2H-silicon carbide in P6<sub>3</sub>mc, -1% equibiaxial strain in (0001)
functional: PET-OMAD-S (machine-learned potential)
V/N: 10.2 A^3/atom
experiment: unstrained SiC (P63mc): volume 10.34 Å³/atom (diffraction)

CuFeC<sub>2</sub>O<sub>6</sub> in R-3
functional: DFT (PBE)
ΔH<sub>f</sub>: -1.14 eV/atom

ordered Ge<sub>0.5</sub>Si<sub>2.5</sub>N<sub>4</sub> in I-4
functional: RPBE
remark: doubtful: it includes the strain energy of another functional's geometry
ΔH<sub>f</sub>: -0.70 eV/atom

mercury sulfide in P6<sub>3</sub>mc, +2.25% equibiaxial strain in (0001)
functional: PBEsol+D3(BJ)
strain-induced change in total energy: 7.258 meV atom⁻¹
average in-plane normal stress (+ tensile, − compressive): 2.152 GPa

fluorite-type cobalt disilicide in Fm-3m, -3% (001) biaxial strain, out-of-plane dimension fixed
functional: GFN1-xTB (tight binding)
strain-induced change in total energy: 31.34 meV atom⁻¹
average in-plane normal stress (+ tensile, − compressive): -13.41 GPa

ordered PbS<sub>0.25</sub>Te<sub>0.75</sub> in Pm
functional: B3PW91
theoretical E<sub>g</sub>^dir: 1.243 eV

TaNiAl<sub>2</sub> in I4/mmm, pressurized to 1.5 GPa
functional: DFT (PBEsol)
relative change in volume ΔV/V<sub>0</sub>: -0.937 %

Nb<sub>2</sub>SiC in P4/mmm, +2% (001) biaxial strain, out-of-plane dimension fixed
functional: DFT (r2SCAN)
DOS within ~0.2 eV of E<sub>F</sub>: 0.526 states/eV per atom
average Fermi velocity: 5.832 10⁵ m/s

Ir3MgN in Pm-3m
functional: PET-OMat-S (machine-learned potential)
remark: without LO-TO splitting
highest-frequency Γ mode without LO–TO splitting: 262 1/cm

Cd3SSe2 in R3, +1% biaxial strain in the (0001) plane
functional: HSE06@PBE
theoretical bandgap energy: 1.52 eV

CaMg<sub>2</sub>Sb<sub>2</sub> in P-3m1
functional: DFT (r2SCAN)
K<sub>0</sub>: 44 GPa

ordered PdTe<sub>0.5</sub>Se<sub>1.5</sub> in P2<sub>1</sub>, +2.4% equibiaxial strain in (010)
functional: DFT (r2SCAN)
DOS within ~0.4 eV of E<sub>F</sub>: 0.532 states/eV per atom

Zr<sub>2</sub>Al<sub>3</sub>C<sub>4</sub> in P6<sub>3</sub>/mmc, sheared by +1.5% between the [0001] and [11-20] axes
functional: DFT (PBEsol)
DOS within ~0.4 eV of E<sub>F</sub>: 0.112 states/eV per atom
strain-induced change in total energy: 1.425 meV atom⁻¹
shearing stress: 2.572 GPa

Ge<sub>3</sub>Bi<sub>2</sub>Se<sub>3</sub>Te<sub>3</sub> in C2/m
functional: DFT (PBE)
V/N: 29.5 A^3/atom

Ni<sub>2</sub>Ag<sub>3</sub>Cu<sub>2</sub>Ga in Pmmm
functional: DFT (PBEsol)
N(E<sub>F</sub>): 0.287 states/eV per atom

TaTiSi<sub>2</sub> in R-3m
functional: DFT (PBEsol)
ΔH<sub>f</sub>: -0.31 eV/atom

HfZrO4 in Pmmn, +1.6% biaxial strain in the (001) plane, other dimensions held
functional: PET-OMat-S (machine-learned potential)
strain-induced change in total energy: 10.15 meV atom⁻¹
average in-plane normal stress (+ tensile, − compressive): 8.578 GPa

marcasite-type ruthenium diantimonide, -1.5% equibiaxial strain in (100)
functional: DFT (PBEsol)
lattice parameter a: 6.021 Å
unit-cell parameter b: 6.560 Å
lattice parameter c: 3.128 Å
density: 9.262 g/cm3
average nearest-neighbour interatomic distance: 2.595 Å
smallest first-neighbour distance of ruthenium: 2.595 Å
experiment: RuSb2 (Pnnm): a = 5.951, b = 6.674, c = 3.179 Å (X-ray diffraction, on the paper's own axes); unstrained RuSb2 (loellingite, Pnnm): density 9.18 g/cm³ (298 K)

Fe3PtNi in P4mm, +1.6% uniaxial strain along [001]
functional: PET-OMat-S (machine-learned potential)
strain-induced change in total energy: 0.843 meV atom⁻¹
σ<sub>uniaxial</sub> (tensile > 0): 1.357 GPa

WNb<sub>3</sub> in Pmma
functional: DFT (PBE)
theoretical bandgap energy: 0.00 eV

CdZn<sub>2</sub>Se<sub>3</sub> in P3m1, +1.5% strain along the [11-20] axis, no transverse cell relaxation
functional: Stillinger-Weber (force field)
strain-induced change in total energy: 1.949 meV atom⁻¹
σ<sub>uniaxial</sub> (tensile > 0): 1.704 GPa

ScCu<sub>2</sub>GaO<sub>4</sub> in P-3m1
functional: DFT (r2SCAN)
V/N: 11.8 A^3/atom

rutile SnO2 in P42/mnm, +1.6% biaxial strain in the (001) plane, other dimensions held
functional: PBE+D3(BJ)
theoretical E<sub>g</sub>^dir: 0.520 eV
experiment: SnO2 (P42/mnm): band gap 3.5 eV (n-type electrode)

MoVS<sub>4</sub> in P-6m2
functional: DFT (LDA)
DOS within ~0.2 eV of E<sub>F</sub>: 0.480 states/eV per atom
spin polarization P close to the Fermi level: -13.64 %
maximum site-projected spin moment: 0.303 μ_B

ordered Cd<sub>0.2</sub>Hg<sub>0.8</sub>S in R3m
functional: PET-OMAD-S (machine-learned potential)
ΔH<sub>f</sub>: -0.28 eV/atom

SrScSn<sub>2</sub>Si<sub>2</sub> in Amm2
functional: DFT (LDA)
theoretical bandgap energy: 0.00 eV

Mo<sub>3</sub>Ni<sub>3</sub>Ge<sub>2</sub>Si in P-6
functional: PET-OMat-S (machine-learned potential)
lowest q = 0 optical phonon frequency ν<sub>opt</sub> (minus sign if imaginary): 112.5 1/cm

Ti<sub>2</sub>ZnSn in Pmmm
functional: PET-OMat-S (machine-learned potential)
remark: without LO-TO splitting
highest-frequency Γ mode without LO–TO splitting: 243 1/cm

AlB2-type yttrium diboride, uniaxial [1-100] strain of -0.75%
functional: PET-OMAD-S (machine-learned potential)
V/N: 11.8 A^3/atom
experiment: unstrained YB2 (P6/mmm): volume 12.12 Å³/atom (diffraction)

ordered WS<sub>0.5</sub>Se<sub>1.5</sub> in P3m1
functional: HSE06@PBE
theoretical E<sub>g</sub>^dir: 1.849 eV

AlBN2 in R3m, +1% biaxial strain in the (0001) plane
functional: DFT (PBE)
remark: doubtful
hole effective mass m<sub>h</sub>* harmonically averaged over directions: 0.684 m₀

InGaAlP<sub>3</sub> in P3m1, -1% equibiaxial strain in (0001)
functional: AM05
theoretical bandgap energy: 1.21 eV